Computed values

According to r2SCAN+U, V2As2O7 (I41md) has a formation enthalpy of -1.80 eV/atom.

At the r²SCAN level, Ti6Mo2Fe11 (P-6m2) shows a formation enthalpy of -0.16 eV/atom.

According to r²SCAN, LaGa3O6 (P63/mmc) has a formation enthalpy of -2.27 eV/atom.

At the r2SCAN+rVV10 level, Ni3V5Te8 (Pm) shows a formation enthalpy of -0.38 eV/atom.

At the r²SCAN level, GaSiO2(BO3) (P1) shows a formation enthalpy of -2.52 eV/atom.

At the r²SCAN level, Ga2O (digallium monoxide) (P-3m1) shows a formation enthalpy of -0.64 eV/atom. Measurements on Ga2O (phase not stated) find a formation enthalpy of -85 kcal/mol, or -1.23 eV/atom (298 K).

At the r²SCAN level, SrLa3SbSe4 (C2/c) shows a formation enthalpy of -2.14 eV/atom.

According to r²SCAN, MnInO(AsO4) (C2/c) has a formation enthalpy of -1.68 eV/atom.

According to r2SCAN+rVV10, Pd2In (Pnma) has a formation enthalpy of -0.58 eV/atom. In experiments on it, the formation enthalpy is -181.2 kJ/mol (powder, 320 K, liquid-tin solution calorimetry).

At the r2SCAN+U level, Cu4GeO6 (C222) shows a formation enthalpy of -1.05 eV/atom.

At the r²SCAN level, LiMnTe2 (I-42d) shows a formation enthalpy of -0.61 eV/atom.

At the r2SCAN+rVV10 level, elemental bismuth-II shows a formation enthalpy of 0.07 eV/atom.

At the r2SCAN+rVV10 level, Y2FeS4 (Fd-3m) shows a formation enthalpy of -1.80 eV/atom.

According to r2SCAN+rVV10, NbTeF2 (P4/mmm) has a formation enthalpy of -2.09 eV/atom.

At the r²SCAN level, MnIrB (Amm2) shows a formation enthalpy of -0.37 eV/atom.

At the r²SCAN level, Mg2CrH8 (I-42m) shows a formation enthalpy of -0.15 eV/atom.

At the r²SCAN level, BaRu2O7 (Ama2) shows a formation enthalpy of -1.31 eV/atom.

At the r²SCAN level, Ag2TiO3 (silver metatitanate) (Cmc21) shows a formation enthalpy of -1.64 eV/atom.

At the r²SCAN level, Mn2BiAs (Pnma) shows a formation enthalpy of -0.19 eV/atom.

At the r2SCAN+U level, V10Si3O16 (R-3m) shows a formation enthalpy of -2.46 eV/atom.

At the r2SCAN+U+rVV10 level, CoSbF6 (P-1) shows a formation enthalpy of -2.40 eV/atom.

According to r²SCAN, NdInVN3 (Cmcm) has a formation enthalpy of -0.66 eV/atom.

At the r²SCAN level, Sr3Y2Sb4 (Pnma) shows a formation enthalpy of -1.21 eV/atom.

According to r²SCAN, Li2CoSn5 (C2) has a formation enthalpy of -0.02 eV/atom.